Simulation summary

monoclinic Ru2La2Si2B (C2/m, monoclinic) was studied in r2SCAN, where its volume equals 20 Å3/atom.

Within r2SCAN, trigonal Cu2Rh (P-3m1, trigonal) is found to have a volume of 12 Å3/atom.

Experiment gives ZnNa2Si3O8 (P21) a volume of 12.84 Å³/atom (diffraction). Within r2SCAN, monoclinic ZnNa2Si3O8 (P21, monoclinic) is found to have a volume of 13 Å3/atom.

Sc3AlSe6 (Cmc21) was studied in r2SCAN, where its volume equals 23 Å3/atom.

trigonal BiZrHfAs (P-3m1, trigonal) was studied in r2SCAN, where its volume equals 23 Å3/atom.

Within r2SCAN+rVV10, AcPdBr (P-3m1) is found to have a volume of 32 Å3/atom.

Within r2SCAN, rhombohedral Zn8AgY3 (R3m, rhombohedral) is found to have a volume of 18 Å3/atom.

orthorhombic NiAgSbS3 (P212121, orthorhombic) was studied in r2SCAN, where its volume equals 21 Å3/atom.

Within r2SCAN, orthorhombic Sn2InV2 (Cmce, orthorhombic) is found to have a volume of 20 Å3/atom.

hexagonal Ru12Zr2P7 (P-6, hexagonal) was studied in r2SCAN, where its volume equals 14 Å3/atom.

cubic In2Rh6N (Fm-3m, cubic) was studied in r2SCAN, where its volume equals 14 Å3/atom.

Within r2SCAN+rVV10, cubic Cs2LiCmAt6 (Fm-3m, cubic) is found to have a volume of 46 Å3/atom.

cubic ReBi3O8 (I213, cubic) was studied in r2SCAN, where its volume equals 16 Å3/atom.

Within r2SCAN, tetragonal Ga3V4 (I4/mmm, tetragonal) is found to have a volume of 14 Å3/atom.

trigonal Mn3Cs6Cl14 (P3, trigonal) was studied in r2SCAN+U+rVV10, where its volume equals 35 Å3/atom.

Within r2SCAN, Np2Zr2O5Se2 (I4/mmm) is found to have a volume of 18 Å3/atom.

tetragonal Cu2Na4S3 (I41/a, tetragonal) was studied in r2SCAN, where its volume equals 22 Å3/atom.

rhombohedral Sc2SbS (R-3m, rhombohedral) was studied in r2SCAN, where its volume equals 21 Å3/atom.

monoclinic In2PdK3O6 (C2/m, monoclinic) was studied in r2SCAN, where its volume equals 14 Å3/atom.

Within r2SCAN, tetragonal Ga4Sc4Y5 (I4/m, tetragonal) is found to have a volume of 25 Å3/atom.

orthorhombic RhRuY (Imma, orthorhombic) was studied in r2SCAN, where its volume equals 18 Å3/atom.

Within r2SCAN, monoclinic NiSiAsP2 (Cm, monoclinic) is found to have a volume of 16 Å3/atom.

ScNpBr6 (C2/m) was studied in r2SCAN+rVV10, where its volume equals 32 Å3/atom.

orthorhombic Cr2BiSbO8 (Cmmm, orthorhombic) was studied in r2SCAN+U, where its volume equals 11 Å3/atom.

Within r2SCAN, Cu12VAs3S16 (R3c) is found to have a volume of 18 Å3/atom.

monoclinic AuCo5La12 (C2/m, monoclinic) was studied in r2SCAN, where its volume equals 28 Å3/atom.

Within r2SCAN+rVV10, tetragonal Bi5AuBa8 (I-4, tetragonal) is found to have a volume of 42 Å3/atom.

Within r2SCAN, rhombohedral AlZn2RhSc4 (R-3m, rhombohedral) is found to have a volume of 18 Å3/atom.

VMo2Cr6 (C2/m) was studied in r2SCAN, where its volume equals 14 Å3/atom.

Within r2SCAN, orthorhombic CrW2Ta3 (Cmmm, orthorhombic) is found to have a volume of 16 Å3/atom.

Within r2SCAN+U, monoclinic V2CrNaO7 (C2, monoclinic) is found to have a volume of 12 Å3/atom.

Within r2SCAN, tetragonal CoHf4Ge (P4/mcc, tetragonal) is found to have a volume of 19 Å3/atom.